HSE06+D3 gives C30H12O4 (P-1) (at 4 GPa) a lattice parameter a of 8.538 angstrom, a b of 9.061 angstrom, a c-axis length of 11.30 angstrom, a crystallographic density D_x of 1.909 g/cc, a mean nearest-neighbour (NN) spacing of 1.208 angstrom and a shortest H–neighbor distance in the first coordination shell of 1.073 angstrom. Experiment gives C30H12O4 (P-1) a = 9.009, b = 9.437, c = 12.056 Å (single crystal, 298 K, synchrotron single-crystal X-ray diffraction, on the paper's own axes).

r²SCAN predicts that rhombohedral ordered SnS0.2Te0.8 (R-3m, no. 166) has a lattice parameter a of 4.431 angstrom, a c-axis length of 53.99 angstrom, a crystallographic density D_x of 6.165 g/cc, a mean nearest-neighbour (NN) spacing of 3.108 angstrom, a shortest S–neighbor distance in the first coordination shell of 2.964 angstrom and a longest S bond length in the first coordination shell of 2.964 angstrom.

r²SCAN gives orthorhombic IrMo3Ta4 (Pmmm, no. 47) a lattice parameter a of 3.226 angstrom, a b of 4.527 angstrom, a c-axis length of 9.029 angstrom, a crystallographic density D_x of 15.16 g/cc, a mean nearest-neighbour (NN) spacing of 2.757 angstrom and a shortest Ta–neighbor distance in the first coordination shell of 2.734 angstrom.

r²SCAN gives tetragonal SnZn3Cu12 (P4/mmm, no. 123) (under 16 GPa) a lattice parameter a of 3.611 angstrom, a c-axis length of 14.00 angstrom, a crystallographic density D_x of 9.803 g/cc, a mean nearest-neighbour (NN) spacing of 2.488 angstrom, a shortest Zn–neighbor distance in the first coordination shell of 2.475 angstrom and a longest Zn bond length in the first coordination shell of 2.553 angstrom.

r²SCAN predicts that rhombohedral AlTiO3 (R-3, no. 148) has a lattice parameter a of 4.897 angstrom, a c-axis length of 13.78 angstrom, a crystallographic density D_x of 4.278 g/cc and a mean nearest-neighbour (NN) spacing of 1.886 angstrom.

HSE06 predicts that orthorhombic ZrPbO3 (Amm2, no. 38) (uniaxial strain ∥ [001]: +1.5%) has a lattice parameter a of 4.115 angstrom, a b of 5.855 angstrom, a c-axis length of 6.104 angstrom, a crystallographic density D_x of 7.822 g/cc, a mean nearest-neighbour (NN) spacing of 2.089 angstrom and a shortest Zr–neighbor distance in the first coordination shell of 2.010 angstrom. In the lab, ZrPbO3 (Amm2) shows a = 4.134, b = 5.89, c = 5.897 Å (diffraction, on the paper's own axes). In the lab, unstrained ZrPbO3 (Pbam) shows a density of 8.3 g/cm³.

r²SCAN+rVV10 gives trigonal PtTiS4 (P-3m1, no. 164) a lattice parameter a of 3.485 angstrom, a c-axis length of 11.02 angstrom, a crystallographic density D_x of 5.316 g/cc and a mean nearest-neighbour (NN) spacing of 2.408 angstrom.

HSE06 predicts that trigonal Be5Cd3S4Se4 (P3m1, no. 156) has a lattice parameter a of 3.761 angstrom, a c-axis length of 25.58 angstrom, a crystallographic density D_x of 4.380 g/cc, a mean nearest-neighbour (NN) spacing of 2.255 angstrom, a shortest Be–neighbor distance in the first coordination shell of 2.064 angstrom and a longest Be bond length in the first coordination shell of 2.289 angstrom.

PBEsol predicts that Mn6Ge2P (P-62m) (spins ferromagnetic) has a lattice parameter a of 6.339 angstrom, a c-axis length of 3.079 angstrom, a crystallographic density D_x of 7.842 g/cc and a mean nearest-neighbour (NN) spacing of 2.340 angstrom.

PBEsol gives monoclinic Na3BrI2 (Cm, no. 8) a lattice parameter a of 8.360 angstrom, a b of 14.68 angstrom, a c-axis length of 4.861 angstrom, a crystallographic density D_x of 2.755 g/cc and a mean nearest-neighbour (NN) spacing of 2.901 angstrom.

r²SCAN predicts that TiSi (Cmmm) has a lattice parameter a of 3.655 angstrom, a b of 4.134 angstrom, a c-axis length of 3.805 angstrom, a crystallographic density D_x of 4.388 g/cc, a mean nearest-neighbour (NN) spacing of 2.638 angstrom and a shortest Si–neighbor distance in the first coordination shell of 2.638 angstrom. Experimentally, TiSi (Pnma) has a density of 4.21 g/cm³ (X-ray).

HSE06 gives Ba5Sb2OTe (P4/mmm) a lattice parameter a of 5.204 angstrom, a c-axis length of 12.79 angstrom, a crystallographic density D_x of 5.148 g/cc and a mean nearest-neighbour (NN) spacing of 3.141 angstrom.

PBE predicts that hexagonal V3Fe2CGe3 (P6_3/mcm, no. 193) has a lattice parameter a of 7.154 angstrom and a c-axis length of 4.996 angstrom.

r²SCAN predicts that monoclinic SbTeSe3 (P2_1/m, no. 11) (under 1.5 GPa) (remark: doubtful: the cell's symmetry or starting geometry may have kept it from a lower structure) has a lattice parameter a of 6.278 angstrom, a b of 4.236 angstrom, a c-axis length of 11.01 angstrom, a crystallographic density D_x of 5.566 g/cc, a mean nearest-neighbour (NN) spacing of 2.632 angstrom and a shortest Se–neighbor distance in the first coordination shell of 2.445 angstrom.

r²SCAN predicts that tetragonal In3Sb2As (I4/mmm, no. 139) has a lattice parameter a of 4.223 angstrom, a c-axis length of 17.89 angstrom, a crystallographic density D_x of 6.903 g/cc, a mean nearest-neighbour (NN) spacing of 2.902 angstrom, a shortest In–neighbor distance in the first coordination shell of 2.814 angstrom and a longest In bond length in the first coordination shell of 3.132 angstrom.

r²SCAN predicts that rhombohedral Al4PtRu3 (R-3m, no. 166) has a lattice parameter a of 4.228 angstrom, a c-axis length of 20.74 angstrom, a crystallographic density D_x of 9.407 g/cc, a mean nearest-neighbour (NN) spacing of 2.554 angstrom, a shortest Ru–neighbor distance in the first coordination shell of 2.528 angstrom and a longest Ru bond length in the first coordination shell of 3.023 angstrom.

PBEsol gives rhombohedral InIrF6 (R-3m, no. 166) (remark: doubtful) a lattice parameter a of 9.576 angstrom and a c-axis length of 5.932 angstrom.

r²SCAN+D3(BJ) gives triclinic C26H10N4 (P-1, no. 2) (remark: doubtful: two programs disagree under rVV10) a lattice parameter a of 3.845 angstrom and a b of 9.546 angstrom.

r²SCAN predicts that orthorhombic Pd4NiIr (Amm2, no. 38) has a lattice parameter a of 4.518 angstrom, a b of 2.718 angstrom, a c-axis length of 14.06 angstrom, a crystallographic density D_x of 13.02 g/cc and a mean nearest-neighbour (NN) spacing of 2.674 angstrom.

r²SCAN gives ScTlSe2 (R-3m) a lattice parameter a of 3.962 angstrom, a c-axis length of 23.13 angstrom, a crystallographic density D_x of 6.451 g/cc and a mean nearest-neighbour (NN) spacing of 2.872 angstrom. When it is measured, a = 3.937, c = 23.194 Å (powder).

r²SCAN+D3(BJ) gives tetragonal SO3 (P-42_1c, no. 114) (under 3 GPa) a lattice parameter a of 8.935 angstrom, a c-axis length of 4.661 angstrom, a crystallographic density D_x of 2.858 g/cc, a mean nearest-neighbour (NN) spacing of 1.452 angstrom, a shortest O–neighbor distance in the first coordination shell of 1.395 angstrom and a longest O bond length in the first coordination shell of 1.632 angstrom. In the lab, SO3 (γ, Pna21) at ambient pressure shows a density of 2.29 g/cm³.

r²SCAN gives Ti4CuAl (P4/mmm) a lattice parameter a of 2.920 angstrom, a c-axis length of 11.23 angstrom, a crystallographic density D_x of 4.893 g/cc, a mean nearest-neighbour (NN) spacing of 2.763 angstrom, a shortest Al–neighbor distance in the first coordination shell of 2.837 angstrom and a longest Al bond length in the first coordination shell of 2.920 angstrom.

r²SCAN predicts that PdAgZnIn (F-43m) has a lattice parameter a of 6.427 angstrom, a crystallographic density D_x of 9.872 g/cc and a mean nearest-neighbour (NN) spacing of 2.783 angstrom.

PBEsol gives Mn2Fe2PtNi3 (I4mm) a lattice parameter a of 3.549 angstrom, a c-axis length of 14.42 angstrom, a crystallographic density D_x of 10.84 g/cc and a mean nearest-neighbour (NN) spacing of 2.487 angstrom.